HSE06+D3 gives tetradymite (Bi₂Te₂S) [R-3m] a mean atomic volume of 31.3 Å^3/atom. Measurements on it find a volume of 32.29 Å³/atom (diffraction). LAK predicts that cubic BiBaK [F-43m] has a mean atomic volume of 50.7 Å^3/atom. LDA predicts that infinite-layer CuSrO₂ (under biaxial strain of -2.4% in the (100) plane) has a mean atomic volume of 12.2 Å^3/atom. r2SCAN predicts that HfPd5Al4 [P4/mmm] has a mean atomic volume of 14.9 Å^3/atom. PBEsol predicts that rhombohedral AgSr₈N₄ [R-3m] has a mean atomic volume of 28.1 Å^3/atom. r2SCAN predicts that Sc3SiCP2N [Pm] has a mean atomic volume of 15.7 Å^3/atom. PET-OMat-S (machine-learned potential) gives orthorhombic Sn₄Ir [Ccce] a mean atomic volume of 23.7 Å^3/atom. When Sn4Ir (I41/acd) is measured, the volume is 22.66 Å³/atom (diffraction). SG4 predicts that La3Pt7Pd2 [R-3m] has a mean atomic volume of 18.7 Å^3/atom. PET-OMAD-S (machine-learned potential) gives Ag2ZnSiS4 [Pc] a mean atomic volume of 20.2 Å^3/atom. HSE06 gives rhombohedral sodium cyanide [R3m] a mean atomic volume of 16.5 Å^3/atom. r2SCAN gives MnNi6Zn [P-6m2] (-2.4% uniaxial strain along [1-100]) a mean atomic volume of 11.1 Å^3/atom. PBEsol gives tetragonal Co₃Ta [I4/mmm] a mean atomic volume of 11.6 Å^3/atom. In the lab, Co3Ta (Pm-3m) shows a volume of 12.36 Å³/atom (diffraction).